Calculated properties

Compound & Symmetry & System & Method & Result & measured \\
\hline
cubic zirconium nitride & - & -1.6% uniaxial strain along [001] & rSCAN & volume 12 Å³ per atom & unstrained ZrN (Fm-3m): volume = 11.99 Å³/atom (diffraction) \\
matlockite-type SrFCl & P4/nmm & - & GLLB-SC & calculated band gap 10.1 eV & - \\
K6ZnSe4 & P6_3mc, #186 & +1.5% biaxial strain in the (0001) plane, other dimensions held & r2SCAN & hole mass (harmonic mean over directions) 1.123 m_e; energy relative to the unstrained cell 2.204 meV/atom; mean in-plane stress, positive in tension 0.771 GPa & - \\
W3NbS4Te4 & P3m1 & +2.4% biaxial strain in the (0001) plane, other dimensions held & r2SCAN+D3(BJ) & energy relative to the unstrained cell 15.59 meV/atom; mean in-plane stress, positive in tension 4.752 GPa & - \\
titanium dioxide(B) & C2/m, #12 & - & PBE & static permittivity 34 & TiO2 (rutile, P42/mnm): static permittivity = 173 (single crystal, along the principal crystal axis) \\
monoclinic zirconia & P2_1/c, #14 & - & PBEsol & volume 12 Å³ per atom & volume = 11.74 Å³/atom (diffraction) \\
Cs6OCl4 & R-3c, #167 & +2% biaxial strain in the (0001) plane & MACE-MPA-0 (machine-learned potential) & volume 42 Å³ per atom & unstrained Cs6OCl4 (R-3c): volume = 38.18 Å³/atom (diffraction) \\
hafnium titanate (HfTiO4) & I-4m2, #119 & +1% uniaxial strain along [001] & MACE-MPA-0 (machine-learned potential) & volume 13 Å³ per atom & - \\